We ran GGA-PBEsol on NaCl-type InAs and found that its mean atomic volume is 22.5 Å³ per atom. When InAs (F-43m) is measured, the volume is 27.79 Å³/atom (diffraction).

When HfAgGa2 (P4/mmm) (using the NbAgGa2 cell parameters) is calculated with SCAN, the electronic density of states near the Fermi level (within about 0.2 eV) is 0.284 states/eV per atom.

We ran r²SCAN on Cu3In2Ge (P6/mmm) and found that its calculated band gap is 0.00 eV.

When Y2PdPtAu2Ag2 (C222) is calculated with GGA-PBEsol, the theoretical density is 12.46 g/cm³, the average distance from each atom to its closest neighbor is 2.925 Å, the lattice parameter along the a axis is 5.850 Å, the lattice parameter b is 8.473 Å, the length of lattice vector c is 5.856 Å and the mean separation ⟨d⟩ between palladium and its 12 closest neighbors is 2.950 Å.